Calculated properties

| compound | functional | volume [Å^3/atom] | experiment |
|---|---|---|---|
| ullmannite-type IrSbS | LAK | 19.5 | IrSbS (Pca21): volume 18.23 Å³/atom (diffraction) |